Calculated properties

Hf2Pd(1 1 0) (space group No. 139), t_film = 9.2 Å; PBEsol; computed band gap 0.00 eV
WMoS2Se2 (space group No. 187); PBE0@PBE; computed widest gap near the Fermi level 1.986 eV; computed gap between filled and empty levels 1.986 eV [experimental value: WMoS2Se2 (alloy, P63/mmc): optical gap 1.74 eV (nanostructure, UV-Vis absorbance)]
HfVS4 (space group No. 13); PBE+D3(BJ); volume 18.9 Å³ per atom
CoNiZr2O6 (space group R3); PBEsol (remark: doubtful: the gap is so narrow that the bands may be inverted); hole mass (harmonic mean over directions) 6.176 m_e
InAlPAs (space group No. 156); PBE; lattice constant a 4.108 Å; lattice constant c 6.804 Å; density 4.137 g/cm³; mean distance to the nearest neighbour 2.500 Å; mean distance from P to its 4 nearest neighbours 2.499 Å
ordered CdSe0.75S0.25 (space group No. 215); r2SCAN; mean electron effective mass 0.10 electron masses
L12 Ni3Fe(1 1 1), t_film = 8.1 Å; PBEsol; net magnetic moment 1.17 μB per atom
NbO2 (space group C2/m); r2SCAN; density of states within about 0.4 eV of the Fermi level 0.267 states/eV per atom